trigonal Zn3SiSe (space group P3m1, #156) by MACE-MPA-0 (machine-learned potential) (remark: without LO-TO splitting) => highest zone-center phonon 259 cm-1
orthorhombic Zr2SrBaO6 (space group Pmm2, #25) by rigid-ion Morse (force field) (remark: doubtful; without LO-TO splitting) => highest zone-center phonon 871 cm-1
trigonal Zn3S2Se (space group P3m1, #156) by r²SCAN (remark: without LO-TO splitting) => highest zone-center phonon 334 cm-1
defect chalcopyrite In2ZnSe4, (001) in-plane biaxial strain of +2% by PBEsol (remark: without LO-TO splitting) => highest zone-center phonon 208 cm-1
zinc-blende MgO, cell parameters taken from ZnO by PBEsol => mean distance to the nearest neighbour 1.974 Å, mean distance from the Mg site to its 4 nearest neighbours 1.974 Å
tetragonal Hf2CN (space group P4/mmm, #123), (100) in-plane biaxial strain of +2% by WC => density of states within about 0.2 eV of the Fermi level 0.235 states/eV per atom, mean Fermi velocity 8.639 10⁵ m/s
Al6PAs5 (space group Pm) by PET-OMat-S (machine-learned potential) => shear modulus (Hill average) 40.35 GPa, Young's modulus (Hill average) 101.5 GPa, Poisson's ratio (Hill average) 0.258, Vickers hardness (empirical estimate) 6.093 GPa, longitudinal speed of sound in a polycrystal 6.030 km/s, transverse speed of sound in a polycrystal 3.443 km/s
monoclinic Al8GaInAs10 (space group Cm, #8), (100) in-plane biaxial strain of +2% by PBE => lattice constant a 21.05 Å, lattice constant b 4.176 Å, lattice constant c 11.77 Å, density 3.845 g/cm³, mean distance to the nearest neighbour 2.499 Å, shortest distance from As to its first shell of neighbours 2.468 Å
tetragonal NbAs (space group I4_1md, #109), [100] axis strained by +3%, remaining dimensions unchanged by PBEsol => mean distance to the nearest neighbour 2.626 Å, shortest distance from Nb to its first shell of neighbours 2.617 Å, longest distance from Nb to its first shell of neighbours 2.642 Å
trigonal Sc5YN6 (space group P-3m1, #164) by LDA => volume 11.4 Å³/atom
orthorhombic TaAlO4 (space group Cmmm, #65), at a pressure of 15 GPa by PBEsol => lattice constant a 6.274 Å, lattice constant b 6.339 Å, lattice constant c 2.948 Å, density 7.704 g/cm³, mean distance to the nearest neighbour 1.891 Å, mean distance from the Al site to its 6 nearest neighbours 1.890 Å [lab value: TaAlO4 (alumotantite, Pbcn) at ambient pressure: density 7.47 g/cm³]
vacancy-ordered double perovskite SnCs2Cl6 (space group Fm-3m, #225), (001) in-plane biaxial strain of +1.5% by r²SCAN => volume 32.3 Å³/atom [lab value: unstrained SnCs2Cl6 (Fm-3m): volume 30.78 Å³/atom (diffraction)]
tetragonal SnSrO3 (space group P4/mbm, #127), (001) in-plane biaxial strain of -0.8% by rigid-ion Morse (force field) => energy relative to the unstrained cell 1.456 meV/atom, mean in-plane stress, positive in tension -2.252 GPa
monoclinic MnSrNaF6 (space group C2/c, #15) by PBE+U => lattice constant a 5.739 Å, lattice constant b 9.552 Å, lattice constant c 10.24 Å, β of the conventional cell 91.60 °
trigonal Ge2Au2Te5 (space group P-3m1, #164) by rev-vdW-DF2 => formation energy -0.05 eV/atom
monoclinic AlSc3O6 (space group Cm, #8) by PBE => calculated band gap 3.69 eV
cubic TiZrSr2O6 (space group Fm-3m, #225), uniaxial strain ε = -1% along [001] by MACE-MPA-0 (machine-learned potential) => volume 13.4 Å³/atom
tetragonal SnMgCu2S4 (space group I-4, #82), +3% biaxial strain parallel to (001), zero out-of-plane strain by PBE => energy relative to the unstrained cell 14.47 meV/atom, mean in-plane stress, positive in tension 3.551 GPa
orthorhombic Sn3Ti2O10 (space group Cmmm, #65) by rigid-ion Morse (force field) => volume 11.3 Å³/atom
cubic RuTiTe (space group F-43m, #216), (111) in-plane biaxial strain of +4.5% by PBE => volume 20.1 Å³/atom
cubic AlFeLa2O6 (space group Fm-3m, #225) by PBEsol+U (remark: doubtful) => volume 11.2 Å³/atom
trigonal Zr5Se6Te4 (space group P3m1, #156) by r²SCAN => density of states within about 0.4 eV of the Fermi level 0.190 states/eV per atom
InB2N3 (space group Cm) by PBE+D3(BJ) => density 4.619 g/cm³, mean distance to the nearest neighbour 1.637 Å, lattice constant a 12.84 Å, lattice constant b 2.631 Å, lattice constant c 8.460 Å, β of the conventional cell 116.1 °
GeAsSe, 2D sheet, ε_biax = +1% in plane by LDA => electron affinity 4.12 eV